DFT results

Within MACE-MPA-0+D3(BJ) (machine-learned potential), Y<sub>2</sub>ScInN<sub>4</sub> [P2/m, monoclinic] ((010) plane strained biaxially by -0.5%) is found to have a cell volume per atom of 13.0 Å^3/atom.

Within GGA-PBEsol, Mg<sub>3</sub>SSe<sub>2</sub> [I-4m2, tetragonal] is found to have a cell volume per atom of 24.9 Å^3/atom.

Within PET-MAD-S 1.6 (machine-learned potential), Na<sub>3</sub>YBr<sub>6</sub> [Fm-3m, cubic] (P = 4 GPa) is found to have a cell volume per atom of 29.9 Å^3/atom.

Within PET-MAD-S 1.6 (machine-learned potential), LuPtSn [P-62m, hexagonal] ((0001) plane strained biaxially by +2%) is found to have a cell volume per atom of 21.0 Å^3/atom.

Within GGA-PBE, ordered Cd<sub>0.25</sub>Zn<sub>0.75</sub>O [Cm, monoclinic] ((001) plane strained biaxially by +0.75%) is found to have a cell volume per atom of 13.6 Å^3/atom.

Ta3NbSe16I2 [F222] (-1% uniaxial strain along [001]) was studied in GGA-PBEsol, where its cell volume per atom equals 25.6 Å^3/atom.

Within r²SCAN, YLuRu6C4 [P6/mmm] (+0.75% biaxial strain in the (0001) plane) is found to have a cell volume per atom of 12.6 Å^3/atom.

Within r²SCAN, InGa<sub>2</sub>Sb<sub>3</sub> [Imm2, orthorhombic] is found to have a cell volume per atom of 30.9 Å^3/atom.

TiSiSb<sub>2</sub>O [Cm, monoclinic] was studied in GGA-PBEsol, where its cell volume per atom equals 20.8 Å^3/atom.

Hg2CdTe3 [C2] (+1.2% biaxial strain in the (001) plane) was studied in GGA-PBE, where its cell volume per atom equals 34.3 Å^3/atom.

Within PET-OMat-S (machine-learned potential), PbSnSeTe [P4/mmm, tetragonal] is found to have a cell volume per atom of 31.8 Å^3/atom.

B2 TiRu [Pm-3m, cubic] ((001) plane strained biaxially by -1.6%) was studied in r²SCAN, where its cell volume per atom equals 14.1 Å^3/atom. In the lab, unstrained TiRu (Pm-3m) shows a volume of 14.47 Å³/atom (diffraction).

InGaMgO<sub>4</sub> [R3m, rhombohedral] ((0001) plane strained biaxially by -1.5%) was studied in GGA-PBEsol, where its cell volume per atom equals 11.5 Å^3/atom.

Within PET-OMat-S+D3(BJ) (machine-learned potential), ordered AlAs<sub>0.5</sub>Sb<sub>0.5</sub> [R3m, rhombohedral] ((0001) plane strained biaxially by -1.6%) is found to have a cell volume per atom of 25.3 Å^3/atom.

Within GGA-PBE, In3GaN4 [P3m1] is found to have a cell volume per atom of 14.9 Å^3/atom.

Within PET-OMAD-S (machine-learned potential), TiNbRu<sub>2</sub> [Pmma, orthorhombic] ((001) plane strained biaxially by -2%) is found to have a cell volume per atom of 14.6 Å^3/atom.

ordered GaP<sub>0.75</sub>As<sub>0.25</sub> [P-4m2, tetragonal] was studied in GFN1-xTB (tight binding), where its cell volume per atom equals 22.9 Å^3/atom.

Within GGA-PBE, RuNbO<sub>4</sub> [Cmmm, orthorhombic] (+1.6% [100] uniaxial strain) is found to have a cell volume per atom of 11.6 Å^3/atom.

Within MACE-MPA-0 (machine-learned potential), VO2(B) [C2/m] (-1% biaxial strain in the (100) plane) is found to have a cell volume per atom of 11.9 Å^3/atom. When unstrained VO2 (C2/m) is measured, the volume is 11.42 Å³/atom (diffraction).

Within GGA-PBEsol, LiCO2 [P21/c] is found to have a cell volume per atom of 9.3 Å^3/atom.

Within GGA-PBEsol, Mn<sub>2</sub>Fe<sub>2</sub>Co<sub>10</sub>NiPd [I4/mmm, tetragonal] ((001) plane strained biaxially by -2%) is found to have a cell volume per atom of 10.6 Å^3/atom.

cubic perovskite RbCuF<sub>3</sub> was studied in GGA-PBEsol, where its cell volume per atom equals 13.4 Å^3/atom.

Within PBE+D3(BJ), TiVS4 [P-3m1] is found to have a cell volume per atom of 16.9 Å^3/atom.

Ti<sub>3</sub>CoPd<sub>2</sub>Ge<sub>3</sub> [Amm2, orthorhombic] was studied in optB88-vdW, where its cell volume per atom equals 15.2 Å^3/atom.